First-principles data

1. TeI4F2 (I4/mmm): rev-vdW-DF2 average volume per atom 34.1 A^3/atom
2. Cu2CdTiTe4 (P-42m): r²SCAN average volume per atom 29.4 A^3/atom
3. CsCuCl2 (cesium copper chloride) (Cmcm): r²SCAN+rVV10 average volume per atom 27.4 A^3/atom
4. NaLaGeI3Br3 (P3): GGA-PBE average volume per atom 33.2 A^3/atom
5. NaNbN2 (sodium niobium nitride) (R-3m): r²SCANh average volume per atom 11.8 A^3/atom
6. KCuO2 (potassium copper oxide) (Cmcm): HSE average volume per atom 17.6 A^3/atom [experiment: volume 17.39 Å³/atom (diffraction)]
7. Rb2ZrAs2 (Ibam): r²SCAN+rVV10 average volume per atom 36.3 A^3/atom
8. intermetallic Rb2Cd3SnBi4 (P-4m2): r²SCAN+rVV10 average volume per atom 34.1 A^3/atom
9. ThCo2Ge2 (P4/nmm): r²SCAN average volume per atom 16.4 A^3/atom
10. CoAlV2O8 (Cm): GGA-PBE average volume per atom 10.9 A^3/atom
11. intermetallic AuGa (Pnma): r²SCAN average volume per atom 17.7 A^3/atom [experiment: volume 17.14 Å³/atom (diffraction)]
12. SrAuSiH (P3m1): r²SCAN average volume per atom 18.2 A^3/atom
13. LuSeCl (P21/m): GGA-PBE average volume per atom 33.7 A^3/atom
14. Hf2IrSi2 (hafnium iridium silicide) (P4/mbm): GGA-PBEsol average volume per atom 15.9 A^3/atom
15. Li2Hg2Te3 (Imm2): r²SCAN+rVV10 average volume per atom 29.5 A^3/atom
16. RaAgCoF6 (radium silver cobalt fluoride) (F-43m): r²SCAN+U average volume per atom 14.5 A^3/atom
17. LiCdAl3As4 (lithium cadmium aluminum arsenide) (P63mc): HSE06+D3 average volume per atom 21.1 A^3/atom
18. K3NaCl4 (P4/mbm): r²SCAN average volume per atom 29.4 A^3/atom
19. BiHg4Se2Cl5 (P21/c): r²SCAN+rVV10 average volume per atom 28.8 A^3/atom
20. Rb2TlPb3F9 (rubidium thallium lead fluoride) (P31m): r²SCAN average volume per atom 19.5 A^3/atom
21. BaTeO3 (R3m): r²SCAN average volume per atom 18.5 A^3/atom [experiment: BaTeO3 (P21/m): volume 18.76 Å³/atom (diffraction)]
22. Li3ScGeO5 (P1): r²SCAN+rVV10 average volume per atom 11.1 A^3/atom
23. CdAlCl4 (cadmium aluminum chloride) (P-1): r²SCAN+D4 average volume per atom 27.5 A^3/atom
24. LiYMo3O8 (lithium yttrium molybdenum oxide) (P3m1): LDA average volume per atom 11.1 A^3/atom